With MACE-MPA-0+D3(BJ) (machine-learned potential), we obtain for LaTaO4 (space group C2/c, monoclinic) a ΔEf of -3.48 eV/atom. With r2SCAN+rVV10, we obtain for a Pt atom occupying a Ni lattice site (9-fold site) in Ni2Al5 (space group P63/mmc, hexagonal) (site fraction 1/8) (remark: doubtful: it includes the strain energy of another functional's geometry) a substitutional energy of -0.71 eV. With r2SCAN, we obtain for a neutral missing Ti atom in corundum-type Ti2O3 (40-atom supercell) a density of states within about 0.4 eV of the Fermi energy of 0.433 states/eV per atom. With PET-OMat-S (machine-learned potential), we obtain for a neutral Li interstitial in YSc5N6 (space group C2/m, monoclinic) (pure-element reservoirs, 24-atom supercell) a defect formation energy of 2.60 eV. With r2SCAN, we obtain for ZrVP (space group Pnma, orthorhombic) a density of states within about 0.4 eV of the Fermi energy of 0.446 states/eV per atom. Calculations on HfMoN2 (space group P-6m2, hexagonal) with PBEsol yield a density of states within about 0.2 eV of the Fermi energy of 0.426 states/eV per atom and an average Fermi velocity of 4.890 10⁵ m/s. With rSCAN, we obtain for a neutral Li interstitial in CdZnIn4O8 (space group F-43m, cubic) (28-atom supercell) a calculated width of the largest electronic gap close to EF of 1.586 eV and a calculated HOMO-LUMO gap of 0.000 eV. With PBEsol, we obtain for InGaAl2O6 (space group Cm, monoclinic) a mass density of 5.128 g/cm³, a mean distance to the closest neighbouring atom of 1.851 angstrom, an a of 12.35 angstrom, a lattice parameter b of 3.074 angstrom, a c-axis length of 5.857 angstrom and a cell angle beta (conventional cell) of 102.9 °. With PBEsol, we obtain for HfWO4 (space group P21, monoclinic) an a of 5.028 angstrom, a lattice parameter b of 4.998 angstrom, a c-axis length of 5.260 angstrom, a mass density of 10.97 g/cm³, a mean distance to the closest neighbouring atom of 2.047 angstrom and a cell angle beta (conventional cell) of 102.4 °. Calculations on SnSiGe2 (space group P31m, trigonal) with PBEsol yield a density of states within about 0.4 eV of the Fermi energy of 0.096 states/eV per atom and an energy relative to the composition-weighted average of SnGe3 and SnSi3 in their P3m1 forms of 4.064 meV atom⁻¹. Calculations on a free-standing 2D crystal of Mo3S4Te2 (space group Cm, monoclinic) (1-layer-thick film) with PBE yield a calculated Eg^dir of 1.562 eV. Calculations on an Al atom occupying a Hg lattice site (site 1 of 4) in CdHg3Te4 (space group Pmm2, orthorhombic) (site fraction 1/12) with PBEsol (remark: doubtful) yield a substitutional energy of -0.16 eV. With PET-OMat-S (machine-learned potential), we obtain for W substituting for Mo in TaMoSe4 (space group P-6m2) (1 in 4) (remark: doubtful: it includes the strain energy of another functional's geometry) a substitutional energy of 0.39 eV. Calculations on Bi2SeS2 (space group Pnma, orthorhombic) with r2SCAN yield an εs of 60.5. With PBE, we obtain for a (001)-oriented beta-SnF2 surface (film 16.5 angstroms in thickness) a calculated band gap Eg of 3.51 eV. Calculations on a free-standing 2D crystal of SnGeSb4Te8 (space group P2/m, monoclinic) (1-layer-thick film) with HSE06@PBE yield an EA of 4.00 eV. Calculations on AlGa3N4 (space group Amm2, orthorhombic) with HSE06@PBE yield a calculated band gap Eg of 3.53 eV. In the lab, AlGa3N4 (alloy, P63mc) shows a band gap of 3.95 eV (film, 106 nm, 300 K, spectroscopic ellipsometry). With PBEsol, we obtain for an In atom occupying a Cd lattice site (site 3 of 3) in CdHgTe2 (space group Cm, monoclinic) (site fraction 1/9) (remark: doubtful) an a of 15.30 angstrom and a lattice parameter b of 4.619 angstrom. Calculations on a (110)-oriented Nb3NiZn surface (space group I4mm, tetragonal) (film 7.0 angstroms in thickness) with PBE yield a mean distance to the closest neighbouring atom of 2.650 angstrom, a slab thickness d between the centres of the outermost atoms of 4.795 angstrom and a minimum nearest-neighbour distance of 2.490 angstrom. With PBE, we obtain for a Sb atom occupying a Sn lattice site in C15b Laves phase MgCu4Sn (site fraction 1/4) a substitutional energy of 0.20 eV. Calculations on a neutral Ti-on-Cr antisite defect in CrTiZrN3 (space group P3m1, trigonal) (24-atom supercell) with PBE yield an average nearest-neighbor outward relaxation at the defect site of 0.021 angstrom and a max. displacement of host atoms of 0.052 angstrom. With LDA, we obtain for orthorhombic GeSe a calculated Eg^dir of 0.579 eV. When GeSe (Pnma) is measured, the smallest direct gap is 1.15 eV (single crystal, room-temperature absorption). With PBEsol, we obtain for YSc3In2P3N3 (space group C2/m, monoclinic) a mean nearest-neighbour (NN) distance of nitrogen for a coordination number of 6 of 2.555 angstrom and a mean nearest-neighbour (NN) distance of phosphorus for a coordination number of 6 of 2.642 angstrom. Calculations on the (110) surface of B11 TiAg (space group P4/nmm) (8.1 Å film) with LDA yield a surface energy σ of 1.99 J/m^2.